Sn7TiBa16S32 in #1 | DD-r2SCANH with spin-orbit coupling | calculated band gap 3.72 eV
Au2Gd in #139 | r²SCAN | volume 21.4 Å³/atom
Au6Mg12Ba in #166 | r²SCAN | shear modulus 19 GPa | Young's modulus 49 GPa
Hf2ThN4(131) surface in #63 | r²SCAN | surface energy 1.54 J/m2
La8SrBaSi6O26 in #143 | HSE | calculated least direct gap 6.48 eV | calculated band gap with spin-orbit coupling 6.48 eV
In3Te2Se2 in #12 | r2SCAN+rVV10 | magnetic moment 0.00 μB/atom
Cu6GdO8Cl in #225 | r2SCAN+U | bulk modulus 151 GPa
Al2Pt2MgLi(0001) surface in #164 | r²SCAN | surface energy 1.21 J/m2
ordered Cd0.75Zn0.25S in #121 | r2SCAN+rVV10 | density 4.70 g/cm³ | energy above competing phases 8 meV/atom | cohesive energy 3.07 eV/atom
Co2Ir3 in R-3m, (0001) surface | PET-MAD, on structures that it relaxed and DFT didn't (remark: on (0001), next to Ir) | energy of H2's fragments side by side by a learned potential, which relaxed the structures -0.72 eV
Pt3Si4(110) surface in #12 | r²SCAN | work function 4.90 eV
HfTaSe in P4/nmm | r²SCAN | bulk modulus 59 GPa
HfCaN2 in #166, NSP calculation | r²SCAN | calculated least direct gap 1.66 eV
MnHg2Br6 in #162 | r2SCAN+rVV10 | magnetic moment 0.00 μB/atom
CdMg2S3 in #43 | a fit to the RPA's screening (on r2SCAN's bands) | inverse range of the screening 1.20 Å⁻¹
tetragonal Ruddlesden–Popper Ni3La4O10(103) surface | r²SCAN | surface energy 1.38 J/m2
AlInAg2Te4 in #82 | r²SCAN | shear modulus 16 GPa | Young's modulus 42 GPa
Co4ThPr in #47 | r²SCAN | formation energy -0.04 eV/atom
Zn2TiON2 in Cmc21, (111) surface | r2SCAN+rVV10 | surface energy 1.69 J/m2
GaO in #44 | an optimally tuned hybrid with spin-orbit coupling | calculated band gap 3.95 eV
brunogeierite (Fe2GeO4), (211) facet, on: cation, u: Fe 4 | r2SCAN+U with 4 eV on Fe (remark: with the H2O split) | adsorption energy of H2O on a metal or metalloid ion -2.96 eV
Al12CdMg16 in #217 | r²SCAN | formation energy 0.00 eV/atom
As4Se3 in Pnma, (011) surface | r2SCAN+rVV10 | surface energy 0.15 J/m2
Ta in #136, NSP calculation | r²SCAN | volume 18.9 Å³/atom [measured: Ta (P-421m): volume 18.41 Å³/atom (diffraction)]